Computed values

- Ge1 Hf2 O8 Ti1 (P2/m, No. 10), hafnium-site lanthanum (La_Hf), 1 of 4 replaced: LDA (remark: doubtful) computed largest gap near EF 2.009 eV
- F4 O2 Os1 Rb2 (C2/m, No. 12), neutral vacant fluorine site (Vac_F), calculated in a cell of 36 atoms: r2SCAN0 (remark: doubtful) computed largest gap near EF 2.276 eV
- Cd1 Mg1 S3 Zn1 (Cm, No. 8), neutral vacant cadmium site (Vac_Cd), calculated in a cell of 36 atoms: DD-RSH-CAM computed largest gap near EF 2.505 eV, net spin magnetization integrated over the cell 2 μB, maximum site-projected spin moment 0.542 μB
- K2Pd3Se4 (Fddd), neutral He interstitial, 36-atom cell: DD-RSH-CAM computed largest gap near EF 2.176 eV, computed energy of the lowest unoccupied state relative to the highest occupied state 2.176 eV
- Sc4In3AlN8 (Pmm2), P substituting for N (site 3 of 6), 1 in 16: HSE06 computed largest gap near EF 1.018 eV, computed energy of the lowest unoccupied state relative to the highest occupied state 1.018 eV
- Ag1 Cr1 S4 Ti1 (P2/m, No. 10): HSE06 computed largest gap near EF 0.954 eV, computed energy of the lowest unoccupied state relative to the highest occupied state 0.954 eV, maximum site-projected spin moment 2.919 μB
- As8 Ga3 In5 (P3m1, No. 156), neutral gallium antisite on the indium site (Ga_In) (site 3 of 3), calculated in a cell of 32 atoms: HISS computed largest gap near EF 0.738 eV, computed energy of the lowest unoccupied state relative to the highest occupied state 0.738 eV
- cinnabar (mercury sulfide) (P3_221, No. 154): SCAN0 computed largest gap near EF 3.394 eV, computed energy of the lowest unoccupied state relative to the highest occupied state 3.394 eV; vs experimental value: band gap = 2.27 eV (roughly, an optical gap, at an unstated temperature)